Crystal	Symmetry	System	Method	Remark	Formation energy [eV per atom]	measured
cubic CdS	F-43m, cubic	-	PET-OMAD-S (machine-learned potential)	-	-0.6	formation enthalpy = -148 kJ/mol (give or take 0.022, at 298 K, by oxide melt solution calorimetry)
Sn3PbO4	-	2D form	r²SCAN+rVV10	doubtful: it includes the strain energy of another functional's geometry	-1.4	-
CsKSiF6	F-43m	-	DFT (PBEsol)	-	-3.1	-
Hf2Te3S3	Pm	sheet, 1 layer	PBE+D3(BJ)	-	-0.8	-
Li6Sb2Se3S3	P1, triclinic	-	WC	doubtful: it includes the strain energy of another functional's geometry	-0.9	-
CoNi3B2	Fmm2, orthorhombic	-	WC	doubtful: it includes the strain energy of another functional's geometry	-0.4	-
Sn3SSe5	R3	-	PET-OMat-S+D3(BJ) (machine-learned potential)	-	-0.4	-
AuCu2Sn	Ama2	-	PW91	doubtful: it includes the strain energy of another functional's geometry	0.0	-
Ga2NP	P3m1, trigonal	-	PET-OMAD-S (machine-learned potential)	-	-0.3	-
1T-HfS2	P-3m1	-	PET-OMAD-S+D3(BJ) (machine-learned potential)	-	-1.7	-
WMo3Te5Se3	Pm, monoclinic	-	PET-OMAD-S (machine-learned potential)	doubtful: it includes the strain energy of another functional's geometry	-0.4	-
cubic Cd2SnO4	-	-	BLYP	-	-1.3	-